{"compound": "Cd2SeTe (11-20)", "space_group": "P3m1, #156", "system": "8.8 Å slab", "method": "GGA-PBEsol", "remark": "doubtful: it includes the strain energy of another functional's geometry", "surface energy [J/m2]": 0.2}
{"compound": "CdPtF6", "space_group": "R-3, #148", "system": "neutral Cd-on-Pt antisite defect, 32-atom supercell", "method": "GGA-PBE", "remark": "doubtful", "net spin moment of the cell [μB]": 0.003, "largest spin moment on one atom [μB]": 0.000}
{"compound": "MoSi", "space_group": "P213, #198", "method": "optB86b-vdW", "computed band gap [eV]": 0.0}
{"compound": "TiO2", "space_group": "Pnma", "system": "(001) surface, 18.1 Å film", "lab value": "TiO2 (P42/mnm): ionisation energy = 7.36 eV (single crystal, (001) face, photoelectron spectroscopy)", "method": "rSCAN", "ionization energy [eV]": 7.0}
{"compound": "In2TeSe", "space_group": "R3m, #160", "method": "revPBE+D3", "remark": "doubtful: the gap is so narrow that the bands may be crossed or inverted", "computed smallest direct gap [eV]": 0.073}
{"compound": "α-Ti (0001)", "system": "9.3 Å slab", "lab value": "work function = 4.6 eV ((0001) face)", "method": "LDA", "work function [eV]": 4.6}
{"compound": "RuIrSi2", "space_group": "P4/mmm, #123", "system": "Ni atom occupying an Ir lattice site, 1 of 8 replaced", "method": "GGA-PBEsol", "substitution energy [eV]": -0.4}
{"compound": "Na2LiSbO4", "space_group": "P-6m2, #187", "system": "Zn atom occupying a Li lattice site, -1% biaxial strain in the (0001) plane (indexed on the ordered cell), 1 in 4", "method": "PET-MAD-S 1.6+D3(BJ) (machine-learned potential)", "substitution energy [eV]": -0.7}
{"compound": "KAg2AsO4 (100)", "space_group": "I-42m, #121", "system": "8.8 Å slab", "method": "revPBE+D3(BJ)", "ionization energy [eV]": 5.2}
{"compound": "rutile HfO2", "space_group": "P42/mnm", "lab value": "HfO2 (monoclinic, P21/c): band gap = 6.0 eV (approximate)", "method": "LAK", "computed band gap [eV]": 4.7}
{"compound": "Ti3VSi8", "space_group": "C222, #21", "system": "Hf atom occupying a Ti lattice site (site 2 of 2), 1 of 6 replaced", "method": "GGA-PBEsol", "lattice constant a [Å]": 8.169, "lattice constant b [Å]": 8.500, "lattice constant c [Å]": 4.755, "mean distance from the doped site to its 10 nearest neighbours [Å]": 2.722, "change in volume per atom [%]": 1.936}
{"compound": "Si2CGe", "space_group": "R3m", "system": "(11-20) surface, 8.4 Å film", "method": "GGA-PBEsol", "work function [eV]": 4.4}
{"compound": "PbGeC2", "space_group": "P3m1", "method": "HSE06@PBE", "computed band gap [eV]": 0.8}
{"compound": "2H-MoTe2", "space_group": "P63/mmc, #194", "system": "free-standing 2D crystal, thickness of 3 layers", "method": "rev-vdW-DF2", "hole mass (harmonic mean over directions) [m_e]": 1.451}
{"compound": "TiSiGe (100)", "space_group": "Fdd2, #43", "system": "3.7 Å slab", "method": "LDA", "density of states within about 0.2 eV of the Fermi level [states/eV per atom]": 0.656}
{"compound": "ZrTe2", "system": "free-standing 2D crystal", "method": "PW91", "work function [eV]": 4.8}
{"compound": "TiSiO4", "space_group": "Cmmm", "system": "(010) surface, 12.6 Å film", "method": "GGA-PBEsol", "ionization energy [eV]": 7.7}
{"compound": "Mg6ZnCdS8", "space_group": "P-1, #2", "method": "MACE-MPA-0 (machine-learned potential)", "energy of formation [eV/atom]": -1.2}
{"compound": "Sn2Pt2Se7S", "system": "sheet", "method": "HSEsol", "remark": "doubtful", "ionization energy [eV]": 6.1}
{"compound": "VGeSi (110)", "space_group": "F222, #22", "system": "6.1 Å slab", "method": "r²SCAN", "density of states within about 0.2 eV of the Fermi level [states/eV per atom]": 0.522}
{"compound": "Cd12S9TeSe2", "space_group": "P31m, #157", "method": "PET-OMat-S (machine-learned potential)", "energy of formation [eV/atom]": -0.6}
{"compound": "LaCeB4C4", "space_group": "P4/m, #83", "method": "SevenNet-0 (machine-learned potential)", "volume [Å³/atom]": 11}
{"compound": "RuCu2Al3", "space_group": "Pmma, #51", "method": "GGA-PBEsol", "density of states within about 0.4 eV of the Fermi level [states/eV per atom]": 0.310}
{"compound": "RbZnH3", "space_group": "Pm-3m, #221", "method": "r²SCAN", "density of states within about 0.4 eV of the Fermi level [states/eV per atom]": 0.049}
{"compound": "WP (11-20)", "space_group": "P-6m2, #187", "system": "11.2 Å slab", "lab value": "bulk WP (Pnma): band gap = 0 eV (a metal, no gap)", "method": "GGA-PBE", "computed band gap [eV]": 0.0}
{"compound": "Al4As3P", "space_group": "P-43m, #215", "method": "RPBE+D3", "computed widest gap near the Fermi level [eV]": 1.419, "computed gap between filled and empty levels [eV]": 1.419}
{"compound": "KAg3Se2", "space_group": "C2/m", "method": "LAK", "energy of formation [eV/atom]": -0.5}
{"compound": "NbMoSSe3", "space_group": "P3m1, #156", "system": "I atom occupying a Se lattice site (site 1 of 3), 1 of 12 replaced", "method": "revTPSS", "remark": "doubtful: it includes the strain energy of another functional's geometry", "substitution energy [eV]": 0.9}
{"compound": "TiTaNbC3", "space_group": "P2/m", "system": "neutral Nb-on-Ta antisite, 24-atom cell", "method": "optB88-vdW", "density of states within about 0.4 eV of the Fermi level [states/eV per atom]": 0.332}
{"compound": "ReO3-type ScF3", "method": "r²SCAN", "remark": "doubtful", "hole mass (harmonic mean over directions) [m_e]": 3.409}
{"compound": "HfZrSeS2O3", "system": "free-standing 2D crystal", "method": "LDA", "computed band gap [eV]": 0.9}
{"compound": "GeSi3O8", "space_group": "Cmmm, #65", "system": "N atom occupying an O lattice site (site 3 of 3), x_N = 6.25%", "method": "GGA-PBE", "computed widest gap near the Fermi level [eV]": 2.080, "computed gap between filled and empty levels [eV]": 0.895}